Calculated properties

Compound  Symmetry  Case  Functional  Remark  Computed band gap [eV]  expt.
CrWB4  P6/mmm  -  DFT-r2SCAN  -  0.00  -
MgHg4Zn2Te7  Imm2  -  DFT-HSE06  -  0.79  -
Mn5Pt3  P4/mmm  -  BEEF-vdW  -  0.00  -
MgCd2HgTe4  P3m1  P3m1 order with 40% unlike pairs  BEEF-vdW  -  0.30  -
MnFeRhGe  F-43m  -1.6% equibiaxial strain in (111)  DFT-HSE06  -  0.00  -
PdPt3Se8  R-3  +1.6% biaxial strain in the (0001) plane  DFT-HSE06  -  0.00  -
Au2TiF6  P-31m  -  DD-PBE0  -  2.21  -
HgZn3SeTe3  Amm2  -  DFT-HSE06  -  0.92  -
La4SeS3O4  Cm  at 4 GPa  DFT-PBEsol  -  1.03  -
VRh  P4/mmm  +1% uniaxial strain along [100]  optB88-vdW  -  0.00  -
InGa3N2As2  Cmm2  -  HSE12s  -  0.00  -
akimotoite (MgSiO3)  R-3  +3% biaxial strain in the (11-20) plane, other dimensions held  DFT-HSE06  -  7.38  unstrained MgSiO3 (enstatite, Pbca): band gap = 8.8 eV (300 K, normal-incidence specular reflectance)
Mn3B7O13Br  F-43c  moments aligned ↑↑↓  DFT-HSE06  -  4.75  -
LiSc2CSn  P4/mmm  -  vdW-DF  -  0.00  -
TaFe2P2  P-3m1  -  optPBE-vdW  -  0.00  -
Fe4Pt3  I4/mmm  -  DFT-r2SCAN  -  0.00  -
PCl5  P21/c  -  GLLB-SC  -  4.53  -
C16H4F6P2Se2  P-1  at a pressure of 6 GPa  r²SCAN+D3(BJ)  doubtful: the cell isn't fully relaxed  0.87  -
Cs2CrF5  P4/mmm  keeping the Cs2MoF5 lattice  DFT-HSE06  -  4.61  -
C5H5NO3S  P21/c  at a pressure of 4 GPa  TASK  -  3.50  -
ZrPdSi3  P2/m  -  DFT-HSE06  -  0.00  -
Ge2SnSSe2  Imm2  -  DFT-HSE06  -  0.18  -
PbTi2SnO6  Amm2  uniaxially strained by -1% along [100]  DFT-HSE06  -  2.62  -
B20 CoGe  P213  -  DFT-HSE06  -  0.00  band gap = 0 eV (metallic, no gap)
In2HfSe3  P21/m  -  DFT-HSE06  -  0.49  -
MnFeZrGe2  I-4m2  +3% biaxial strain in the (110) plane, other dimensions held  DFT-r2SCAN  -  0.00  -
AuCuBi2O2S2  P-4m2  -  rev-vdW-DF2  -  0.28  -
Rb3CrSe4  I-43m  -  N12  -  0.00  -
1T-TiSe2  -  -  vdW-DF  -  0.00  band gap = 0.08 eV (1T, normal (undistorted) phase, single crystal, ARPES)
ErCuO3  R-3c  -  DFT-HSE06  not the ground state  0.00  -
TlInCl6  C2  -  rSCAN  -  2.99  -
Sr2OsRhO6  R-3  -  DFT-PBEsol  -  0.00  -